DFT results

crystal; symmetry; functional; calculated VBM–CBM gap [eV]; experimental value
SiAs2Te4; P42/m; HSE06 hybrid DFT; 1.30; -
IrAlI2Br4; P-1, no. 2; HSE06 hybrid DFT; 2.71; -
Lu2Se2S; R-3m, no. 166; HSE06 hybrid DFT; 2.24; -
sodium lanthanum titanate; R3, no. 146; r2SCAN meta-GGA; 2.71; -
Rb3AsSe3; P213, no. 198; HSE06 hybrid DFT; 2.99; -
Th2LiN3; Immm, no. 71; r2SCAN meta-GGA; 0.00; -
Ti15S28; P-3; r²SCAN+rVV10; 0.00; -
PbHfO3; R-3; HSE06 hybrid DFT; 4.09; PbHfO3 (perovskite, Pbam): band gap = 3.4 eV (optical measurement)
BiAl2Pd3Ir; P4/nmm, no. 129; GGA-PBEsol; 0.00; -
ordered CdTe0.25Se0.75; I-42m, no. 121; HSE06 hybrid DFT; 1.43; -
AgKCsPO4; Pnma, no. 62; HSE06 hybrid DFT; 3.95; -
iron thiogallate; I-4, no. 82; HSE06 hybrid DFT; 2.96; -
Mo5Ti11N15; P4mm, no. 99; GGA-PBEsol; 0.00; -
InYS2; R-3m, no. 166; HSE06 hybrid DFT; 1.51; -
Ti3Au4O8; R-3m, no. 166; HSE06 hybrid DFT; 1.17; -
CsAsSe2; P21/c; HSE06 hybrid DFT; 2.35; -